Calculated properties

| formula | space group | case | theory | result | expt. |
|---|---|---|---|---|---|
| YCuF6 | R-3 | - | HSE | theoretical max. energy gap near E_F 5.346 eV; theoretical gap between the highest occupied and lowest unoccupied levels 4.113 eV; largest local magnetic moment (spin contribution) 1.341 μ_B | - |
| trigonal ZrSSe | P3m1 | - | HSE06+D3(BJ) | theoretical max. energy gap near E_F 0.950 eV; theoretical gap between the highest occupied and lowest unoccupied levels 0.950 eV | ZrSSe (alloy, P-3m1): band gap = 1.32 eV (optical absorption) |
| hexagonal InGaO₃ | - | - | HSE | theoretical max. energy gap near E_F 3.260 eV; theoretical gap between the highest occupied and lowest unoccupied levels 3.260 eV | InGaO3 (β-Ga2O3 type, C2/m): band gap = 3.3 eV (approximate) |
| rhombohedral RaWF₆ | R-3m | neutral F interstitial (Fᵢ), 24-atom cell | r²SCAN | theoretical max. energy gap near E_F 4.901 eV; theoretical gap between the highest occupied and lowest unoccupied levels 0.000 eV | - |
| Ge2As2Te5 | P-3m1 | - | rev-vdW-DF2 | theoretical max. energy gap near E_F 0.249 eV; theoretical gap between the highest occupied and lowest unoccupied levels 0.249 eV | - |
| triclinic CaSbO₄ | P-1 | - | GW (G0W0@r2SCAN) | theoretical max. energy gap near E_F 5.138 eV; theoretical gap between the highest occupied and lowest unoccupied levels 5.138 eV | - |
| monoclinic Pb₃SnS₄ | Pm | - | HSE | theoretical max. energy gap near E_F 0.520 eV; theoretical gap between the highest occupied and lowest unoccupied levels 0.520 eV | - |
| Be2Zn3SSe4 | I-4m2 | neutral Be interstitial, 50-atom cell | DD-r2SCANH | theoretical max. energy gap near E_F 1.816 eV; theoretical gap between the highest occupied and lowest unoccupied levels 1.816 eV | - |